Computed values

According to PET-OMat-S (machine-learned potential), Sc2GaN3 in I4/mmm (uniaxial strain ε = -3.6% along [001]) has an average volume per atom of 11 Å³/atom.
At the GW (G0W0@PBE) level, Cd3STe2 in P3m1 shows a theoretical band gap E_g of 0.8 eV.
According to PBE, NiSi in F-43m (external pressure of 12 GPa) has an electronic density of states near the Fermi level (within about 0.2 eV) of 0.450 states/eV per atom and an average band velocity magnitude at E_F of 8.882 10⁵ m/s.
According to HSE06, Hf2S3Se in P3m1 has a theoretical band gap E_g of 1.2 eV.
At the HSE06 level, wurtzite CdTe in P63mc shows a theoretical minimum direct band gap of 1.635 eV. Measurements on CdTe (P63mc) find a band gap of 1.47 eV (film, UV-Vis absorption).
According to PET-OMat-S (machine-learned potential), WTiO4 in Cmmm (remark: doubtful: it relaxed to a cell whose proportions differ from the given one's by over 8%) has a lowest q = 0 optical phonon frequency ν_opt (minus sign if imaginary) of -255.1 1/cm.
At the PET-OMat-S (machine-learned potential) level, CsLiSnN2 in P-4m2 (-0.5% isotropic strain within the (001) plane) shows an average volume per atom of 20 Å³/atom.
At the MACE-MPA-0 (machine-learned potential) level, ordered Sn0.5Si0.5O2 in P-6m2 (remark: without LO-TO splitting) shows a highest-frequency Γ mode without LO–TO splitting of 1125 1/cm.
According to PBEsol, Zn4S3Te in P3m1 has an average volume per atom of 21 Å³/atom.
At the PET-MAD-S 1.6 (machine-learned potential) level, cubic Ag2O (remark: without LO-TO splitting) shows a highest-frequency Γ mode without LO–TO splitting of 542 1/cm. In the lab, Ag2O (Pn-3m) shows a highest zone-centre phonon of 540 cm⁻¹ (powder, 300 K, far-infrared absorption).
At the PBEsol level, LaInO3 in Imma shows a ΔE relative to R-3c of -13.24 meV per atom.
According to SevenNet-0 (machine-learned potential), ordered Cd0.5Mg2.5Sb2 in P-42m has an enthalpy of formation of -0.2 eV/atom.
At the PBEsol level, Zr2FePt3 in R-3m (+1.8% [0001]/[1-100] shear strain) shows an average nearest-neighbor distance of 2.671 Å, a minimum first-shell distance around Zr of 2.933 Å and a d_max from Zr to its first coordination shell of 3.192 Å.
At the MACE-MPA-0 (machine-learned potential) level, ordered InGa0.5Al0.5O3 in R3 (-1.6% isotropic strain within the (0001) plane) shows a strain energy of 6.889 meV per atom and an avg. in-plane stress (+ = tension) of -6.277 GPa.
At the PBE level, Fe2CoPd in P2/m shows an enthalpy of formation of 0.1 eV/atom.
According to PBE+D3(BJ), ordered WSe1.5Te0.5 in P3m1 (+2% equibiaxial strain in (0001), other strain components zero) has a hole eff. mass (directional harmonic avg.) of 0.857 m₀, a strain energy of 10.74 meV per atom and an avg. in-plane stress (+ = tension) of 4.022 GPa.